DFT results

rhombohedral AlNiY2O6 (R-3) | DFT-PBEsol | average volume per atom: 10.2 Å³ per atom
Ge2BiSbTe5 (Cm), -0.75% biaxial strain in the (001) plane | DFT-PBEsol | average volume per atom: 30.1 Å³ per atom
monoclinic SnGa2Cd3O8 (Cm), +1% (100) biaxial strain | MACE-MPA-0 (machine-learned potential) | average volume per atom: 13.5 Å³ per atom
orthorhombic AlInMn4B4 (Cmmm), opposite spins on successive (001) layers | DFT-PBEsol | average volume per atom: 9.6 Å³ per atom
CsNaPb2Br6 (P4/mmm) | PBEsol+D3(BJ) | average volume per atom: 38.7 Å³ per atom
PbSnO2 (I-4m2) | PBE+D3(BJ) | average volume per atom: 18.9 Å³ per atom
Ta (Im-3m) | DFT-PBEsol | average volume per atom: 17.6 Å³ per atom; vs measured: volume = 18.01 Å³/atom (diffraction)
B2 AlRh (Pm-3m) | RPBE | average volume per atom: 13.7 Å³ per atom
hexagonal Mo2TaN3 (P-6m2), -2% strain applied along the [0001] axis | DFT-PBEsol | average volume per atom: 10.0 Å³ per atom
rhombohedral GaInSc2O6 (R3), +1.5% (0001) biaxial strain | MACE-MPA-0 (machine-learned potential) | average volume per atom: 12.0 Å³ per atom
monoclinic FePd2LiO4 (C2/m), +3% (010) biaxial strain | DFT-PBEsol | average volume per atom: 10.5 Å³ per atom
cubic Ga3SbN4 (P-43m) | GFN1-xTB (tight binding) | average volume per atom: 13.6 Å³ per atom